First-principles data

With DFT-r2SCAN, we obtain for BiAgCs2Cl6 double perovskite [Fm-3m] a V/N of 31.6 A^3/atom. In experiments on BiAgCs2Cl6 (Fm-3m), the volume is 31.43 Å³/atom (293 K, diffraction). Calculations on Mg2CuAg [P4/mmm] with DFT-PBE yield a V/N of 17.1 A^3/atom.